When PbMg3TeSSe2 [Cm, monoclinic] is calculated with PBEsol (remark: without LO-TO splitting), the ω_max(Γ) is 322 cm⁻¹.
We ran Stillinger-Weber (force field) on Zn4SSe2Te [Pmm2, orthorhombic] ([100], [010] shear strain component = +3.6%) (remark: without LO-TO splitting) and found that its ω_max(Γ) is 428 cm⁻¹.
When Nb3W [Pm-3n, cubic] ([001], [110] shear strain component = +1.12%) is calculated with r2SCAN (remark: without LO-TO splitting), the ω_max(Γ) is 252 cm⁻¹.
When Nb3W5 [Im-3m, cubic] is calculated with r2SCAN (remark: without LO-TO splitting), the ω_max(Γ) is 265 cm⁻¹.
We ran SevenNet-0 (machine-learned potential) on Y2ZnIn3 [Cm, monoclinic] (remark: without LO-TO splitting) and found that its ω_max(Γ) is 161 cm⁻¹.
We ran PBEsol on Co2NbSi2 [I4/mmm, tetragonal] (under biaxial strain of +2.4% in the (100) plane) (remark: without LO-TO splitting) and found that its ω_max(Γ) is 525 cm⁻¹.
We ran PBEsol on Y6Pd2LiAg3 [I4mm, tetragonal] (remark: without LO-TO splitting) and found that its ω_max(Γ) is 328 cm⁻¹.
When spinel Si3N4 ([001], [110] shear strain component = +1.8%) is calculated with PBEsol (remark: without LO-TO splitting), the ω_max(Γ) is 955 cm⁻¹. In experiments on unstrained Si3N4 (P63/m), the highest zone-centre phonon is 1047 cm⁻¹ (Raman).